Computed values

| crystal | space group | case | method | cell volume per atom [A^3/atom] | measured |
|---|---|---|---|---|---|
| BaVS3 | Pm-3m | at 6 GPa | PET-OMat-S (machine-learned potential) | 20 | BaVS3 (P63/mmc) at ambient pressure: volume = 22.06 Å³/atom (diffraction) |